Calculated properties

NiPt$_3$ (space group Pmmm) by PET-OMat-S (machine-learned potential) -> average volume per atom 14.5 Å³/atom
WTaO$_4$, slab cut parallel to the (100) plane, about 8 Å thick ({001} on the underlying tetragonal axes) by r²SCAN -> WF 3.18 eV
MgCu2Zn4 (space group I4/mmm) by HSE06 (remark: doubtful: it includes the strain energy of another functional's geometry) -> enthalpy of formation -0.05 eV per atom
NbIr3 (space group Pm-3m), Rh substituting for Ir, 1 in 24 by r²SCAN -> substitution energy 0.12 eV
Sr3V2O8 (space group R-3m), Ce substituting for Sr (6-fold site), 1 in 6 by PBEsol+SOC -> cell spin magnetic moment 1.95 μ_B, max. atomic spin moment m$_s$ 0.986 μ_B, max. abs. orbital moment on a single atom 0.980 μ_B
CuAuZr (space group P$\bar{6}$m2), Pd on the Au site (Pd$_{\mathrm{Au}}$), 16.7% Pd by HSE06 -> electronic DOS in a window of about ±0.4 eV centered on the Fermi energy 0.579 states/eV per atom
iridium monoboride(010) surface (space group Pnma), 3.8 Å film by HSE06 -> electronic DOS in a window of about ±0.4 eV centered on the Fermi energy 0.190 states/eV per atom
InCu$_2$Mn(110) surface (space group Fm$\bar{3}$m), 8.6 Å film by r²SCAN+rVV10 -> electronic DOS in a window of about ±0.2 eV centered on the Fermi energy 0.445 states/eV per atom, max. atomic spin moment m$_s$ 4.336 μ_B
AlGaIn₄As₆ (space group C222, orthorhombic), Pb at the In position (Pb_{In}) (site 1 of 2), 1 out of 8 by MS-PBEl (remark: doubtful: it includes the strain energy of another functional's geometry) -> substitution energy 1.14 eV
CaRh2GaSi (space group P4/nmm), (100) surface, 8.2 Å film by BLYP -> electronic DOS in a window of about ±0.2 eV centered on the Fermi energy 0.426 states/eV per atom
Zr$_3$S (space group Cmcm) by r²SCAN+SOC -> theoretical E$_g$ 0.00 eV
Sm-type metallic lithium(0001) surface, 14.9 Å film by PBEsol -> WF 3.32 eV [lab value: Li (Im-3m): work function 2.9 eV]
CoMnSe$_2$ (space group P$\bar{4}$m2) by rVV10 (remark: doubtful) -> C$_{12}$ 26.58 GPa, C$_{13}$ 16.54 GPa, C$_{33}$ 36.37 GPa, C$_{44}$ 10.99 GPa, max. atomic spin moment m$_s$ 2.606 μ_B, polycrystalline Poisson's ratio ν (Hill average) 0.254
Bi$_4$Ti$_3$Ca (space group Fmmm), vanadium on the Ti site (site 2 of 2), 1 in 12 by LDA -> electronic DOS in a window of about ±0.4 eV centered on the Fermi energy 0.558 states/eV per atom
tungsten hemiboride (space group I4/mcm), Mn on the W site (Mn$_{\mathrm{W}}$), 25% Mn by PBEsol -> electronic DOS in a window of about ±0.4 eV centered on the Fermi energy 0.585 states/eV per atom, DOS spin polarization near E$_F$ -7.74 %, cell spin magnetic moment 1.425 μ_B, max. atomic spin moment m$_s$ 1.413 μ_B
AlZr$_2$ (space group Cmcm) by r²SCAN+SOC -> electronic DOS in a window of about ±0.4 eV centered on the Fermi energy 0.870 states/eV per atom